According to PET-OMat-S (machine-learned potential), AlTlSSe (space group R3m, rhombohedral) (biaxially strained by +2.25% in the (0001) plane) (remark: without LO-TO splitting) has a top zone-centre optical mode of 331 cm⁻¹. According to LDA, Be₃B₂O₆ (space group P4₂/mnm, tetragonal) (-1% [100] uniaxial strain) has a calculated direct band gap of 7.778 eV. According to PBE+D3(BJ), W2SSe3 (space group P-6m2) (P-6m2 order with 20% unlike pairs) has a total energy with respect to the P3̄m1 configuration with 20% unlike-atom pairs of -0.002 meV/atom. According to PBEsol, the strontium platinum antimonide SrPtSb (space group P6̄m2, hexagonal) has a cell parameter a of 4.511 angstrom, a unit-cell parameter c of 4.444 angstrom, a ρ of 8.577 g/cm³, a mean nearest-neighbour distance of 2.877 angstrom, a minimum first-shell distance around Pt of 2.604 angstrom and a distance from Pt to its farthest first-shell neighbor of 2.604 angstrom. Measurements on SrPtSb (P-6m2) find a = 4.504, c = 4.507 Å (ordered AlB2 type). At the GFN1-xTB (tight binding) level, NaCl-type GaN (-0.8% [111] uniaxial strain) shows a mean atomic volume of 11 Å^3/atom. As measured, unstrained GaN (P63mc) has a volume of 11.52 Å³/atom (diffraction). At the GFN1-xTB (tight binding) level, the lead tin selenide Pb₄SnSe₅ (space group I4/mmm, tetragonal) shows a c44 of 15.91 GPa. According to MACE-MPA-0 (machine-learned potential), ordered Hg₀.₅Mg₀.₅S (space group P3m1, trigonal) has a formation energy from the elements of -0.8 eV/atom. At the vdW-DF-C09 level, 21R-SiC (biaxially strained by -1.6% in the (0001) plane) shows a mh* (harmonic average over directions) of 0.740 m0. Experiment gives SiC (6H, P63mc) a hole mass of 1 m_e (p-type, Hall measurements). According to PBE, cubic Rb₂Te has a ν_VRH of 0.293, an aggregate compressional wave velocity VP of 2.456 km s⁻¹, a vt (polycrystal) of 1.330 km s⁻¹ and an elastic-constant Debye temperature TD of 117.6 K. According to optB86b-vdW, the gold silver antimonide Au₂AgSb (space group Amm2, orthorhombic) (remark: doubtful) has a density of states N(E) averaged over approximately EF ± 0.2 eV of 0.320 states/eV per atom. At the LDA level, matlockite-type YOCl (+2.25% shear deformation between [001] and [100]) shows a static dielectric constant of 15. At the r2SCAN level, M-YTaO4 (space group C2/c) shows a total-energy difference E − E_P4̄m2 of -233.2 meV/atom. According to LDA+SOC, InGaS2 (space group P-6m2) has an electron band mass of 0.14 m0. At the PBEsol level, ordered RuCoZnSi₀.₅Ge₀.₅ (space group P4̄m2, tetragonal) shows a mean atomic volume of 12 Å^3/atom. At the PBE level, YGa2Al3N6 (space group P3m1) (+1% biaxial strain in the (11-20) plane) shows an E_strain of 2.427 meV/atom and a mean in-plane stress (negative in compression) of 3.294 GPa. At the PBE level, SnSi3C4 (space group P3m1) shows a mean atomic volume of 12 Å^3/atom.